Calculated properties

Task: estimate the PBE+D3 result for GaInAsP (Pmc2<sub>1</sub>).
Answer: energy of formation -0.32 eV/atom

Q: What does PET-OMAD-S+D3(BJ) (machine-learned potential) give for a two-dimensional structure of GaInSeTe (P3m1) (1-layer)?
A: The energy of formation is -0.23 eV/atom.

Q: What does r2SCAN meta-GGA give for 1T-TiSe<sub>2</sub> (P-3m1)?
A: The density of states within about 0.2 eV of the Fermi level is 0.242 states/eV per atom and the mean Fermi velocity is 3.956 10⁵ m/s.

Task: estimate the HSE06@PBE result for a PdRb<sub>2</sub>C<sub>2</sub>(11-20) slab (P-3m1) (slab thickness = 5.3 Å).
Answer: calculated band gap 1.56 eV
Experiment gives PdRb2C2 (P-3m1) an optical gap of 2.77 eV (at the absorption edge's inflection point, at an unstated temperature, by diffuse reflectance, on a powder).

Task: estimate the PET-OMat-S (machine-learned potential) result for Al<sub>3</sub>NiCoRh (Immm).
Answer: bulk modulus 170 GPa

Task: estimate the GGA-PBEsol result for a neutral P interstitial in In3GaP2As2 (Pm) (32-atom cell) (remark: doubtful: the moment doesn't fit the electron count, so bands are partly filled on this k-mesh).
Answer: net spin moment of the cell 0.833 μB and largest spin moment on one atom 0.128 μB

Task: estimate the GGA-PBE result for NbTaTe<sub>8</sub> (P422).
Answer: shear modulus (Hill average) 22.06 GPa, Young's modulus (Hill average) 54.47 GPa, highest zone-centre vibration of the computed cell 213.8 cm⁻¹, Poisson's ratio (Hill average) 0.235, longitudinal speed of sound in a polycrystal 3.037 km/s and transverse speed of sound in a polycrystal 1.788 km/s

Task: estimate the GGA-PBE result for a Ti<sub>2</sub>ZrN<sub>3</sub>(0 1 0) slab (Immm) (slab thickness = 4.4 Å).
Answer: density of states within about 0.2 eV of the Fermi level 0.528 states/eV per atom